{"formula": "tetragonal Ga2InSn", "sg": "P4/mmm", "xc": "PBEsol", "cell volume per atom [Å³ per atom]": 22.1}
{"formula": "rhombohedral B4BiPSb2", "sg": "R3m", "xc": "HSE06", "cell volume per atom [Å³ per atom]": 16.8}
{"formula": "β-V2O5", "sg": "P21/m", "case": "+1.2% biaxial strain in the (001) plane", "xc": "rVV10", "cell volume per atom [Å³ per atom]": 11.8, "experimental value": "unstrained V2O5 (Pmmn): volume = 12.65 Å³/atom (diffraction)"}
{"formula": "triclinic MgSSeZn", "sg": "P1", "case": "-2.4% biaxial strain in the (001) plane", "xc": "PBEsol", "cell volume per atom [Å³ per atom]": 21.4}
{"formula": "orthorhombic Al2O4Sr", "sg": "Pnma", "case": "at 10 GPa", "xc": "r2SCAN", "cell volume per atom [Å³ per atom]": 9.7, "experimental value": "Al2O4Sr (P21) at ambient pressure: volume = 13.71 Å³/atom (diffraction)"}
{"formula": "tetragonal CoGaMn", "sg": "I4mm", "xc": "PET-OMat-S (machine-learned potential)", "cell volume per atom [Å³ per atom]": 12.8}
{"formula": "rhombohedral SZn", "sg": "R3m", "case": "+4.5% biaxial strain in the (0001) plane", "xc": "PET-OMAD-S (machine-learned potential)", "cell volume per atom [Å³ per atom]": 20.5, "experimental value": "unstrained SZn (10-layer polytype, P63mc): volume = 19.76 Å³/atom (diffraction)"}
{"formula": "tetragonal CdPbS2", "sg": "P4/mmm", "xc": "r2SCAN", "cell volume per atom [Å³ per atom]": 23.5}
{"formula": "orthorhombic SSc2Se2", "sg": "Immm", "case": "at 3 GPa", "xc": "r2SCAN", "cell volume per atom [Å³ per atom]": 22.1}
{"formula": "trigonal Lu3S2Se", "sg": "P-3m1", "xc": "r2SCAN", "cell volume per atom [Å³ per atom]": 20.2}
{"formula": "Ag2ZnSnS4", "sg": "I-4", "xc": "HSE06", "cell volume per atom [Å³ per atom]": 23.3}
{"formula": "cubic CaCuSiY", "sg": "F-43m", "xc": "PET-OMat-S (machine-learned potential)", "cell volume per atom [Å³ per atom]": 21.7}
{"formula": "quartz (O2Si)", "sg": "P3_221", "case": "at 4 GPa", "xc": "PET-OMat-S (machine-learned potential)", "cell volume per atom [Å³ per atom]": 12.2, "experimental value": "O2Si (P3221) at ambient pressure: volume = 12.55 Å³/atom (diffraction)"}
{"formula": "cubic PdSi2", "sg": "Fm-3m", "xc": "HSE06", "cell volume per atom [Å³ per atom]": 15.9}
{"formula": "tetragonal Ag2MgS4Sn", "sg": "P-42m", "case": "-1% biaxial strain in the (001) plane", "xc": "PBEsol", "cell volume per atom [Å³ per atom]": 23.1}
{"formula": "tetragonal AuNiTi2", "sg": "P4mm", "case": "-2.4% biaxial strain in the (100) plane", "xc": "PBEsol", "cell volume per atom [Å³ per atom]": 14.5}